According to PET-MAD-S 1.6+D3(BJ) (machine-learned potential), gamma-InSe (biaxially strained by +1% in the (0001) plane) (remark: without LO-TO splitting) has a highest zone-center phonon frequency of 230 cm⁻¹. When unstrained InSe (gamma (layered), R3m) is measured, the highest zone-centre phonon is 227 cm⁻¹ (Raman).
According to MEAM (force field), CsCl-type NiAl (biaxially strained by -0.5% in the (001) plane) (remark: without LO-TO splitting) has a highest zone-center phonon frequency of 310 cm⁻¹.
According to PET-MAD-S 1.6 (machine-learned potential), Cu$_3$S$_2$Se (P3m1) (remark: without LO-TO splitting) has a highest zone-center phonon frequency of 329 cm⁻¹.
According to GGA-PBEsol, In$_3$Ga$_2$AlAs$_6$ (P3m1) (remark: without LO-TO splitting) has a highest zone-center phonon frequency of 351 cm⁻¹.
According to MACE-MPA-0 (machine-learned potential), W3MoO12 (P4) (-1.5% biaxial strain in the (001) plane) (remark: without LO-TO splitting) has a highest zone-center phonon frequency of 1030 cm⁻¹.
According to SevenNet-0+D3(BJ) (machine-learned potential), Na$_2$TaNbO$_6$ (R3) (biaxially strained by -1.5% in the (0001) plane) (remark: without LO-TO splitting) has a highest zone-center phonon frequency of 924 cm⁻¹.
At the SevenNet-l3i5 (machine-learned potential) level, AsBr₂NaSn₂ (P6̄m2) (remark: without LO-TO splitting) shows a highest zone-center phonon frequency of 143 cm⁻¹.
According to GGA-PBE, HgZnTe$_2$ (R3m) (remark: without LO-TO splitting) has a highest zone-center phonon frequency of 169 cm⁻¹.
At the PET-OMAD-S (machine-learned potential) level, Hf$_2$AgCd (P4mm) (remark: without LO-TO splitting) shows a highest zone-center phonon frequency of 158 cm⁻¹.
According to GGA-PBE, KLiAu$_2$S$_2$ (Amm2) ((001) plane strained biaxially by +1.6%, remaining dimensions unchanged) (remark: without LO-TO splitting) has a highest zone-center phonon frequency of 319 cm⁻¹.
At the PET-MAD-S 1.6+D3(BJ) (machine-learned potential) level, In$_2$Ga$_3$As$_5$ (C2) (remark: without LO-TO splitting) shows a highest zone-center phonon frequency of 254 cm⁻¹. As measured, In0.4Ga0.6As (alloy, F-43m) has a highest zone-centre phonon of 260 cm⁻¹ (far-infrared reflectivity).
At the MACE-MPA-0 (machine-learned potential) level, HfMoO4 (Pc) (remark: without LO-TO splitting) shows a highest zone-center phonon frequency of 669 cm⁻¹.